Task: estimate the r2SCAN+rVV10 result for stannite-type copper zinc silicon selenide.
Answer: elastic shear modulus 31 GPa and Young's modulus 82 GPa

Q: What does r²SCAN give for MoMn3Ni12 (Im-3m)?
A: The elastic shear modulus is 102 GPa and the Young's modulus is 261 GPa.

Task: estimate the r²SCAN result for monoclinic scandium oxide.
Answer: elastic shear modulus 85 GPa and Young's modulus 221 GPa
Experiment gives Sc2O3 (Ia-3) a shear modulus of 90.52 GPa (sonic resonance) and a Young's modulus of 229 GPa (powder, sonic resonance).

Task: estimate the r²SCAN result for BaLi2Pt3 (P6/mmm).
Answer: elastic shear modulus 42 GPa and Young's modulus 109 GPa